Computed values

* matlockite-type BaClF (P4/nmm): LDA atomic volume 21.5 A^3/atom; vs measured: volume 23.56 Å³/atom (diffraction)
* IrMnSn (F-43m, #216): BEEF-vdW atomic volume 19.9 A^3/atom; vs measured: volume 19.69 Å³/atom (diffraction)
* stannite-type CdCu2Se4Sn: r2SCAN atomic volume 24.6 A^3/atom; vs measured: volume 24.26 Å³/atom (diffraction)
* In4Se3 (Pnnm, #58): r²SCAN0 atomic volume 28.6 A^3/atom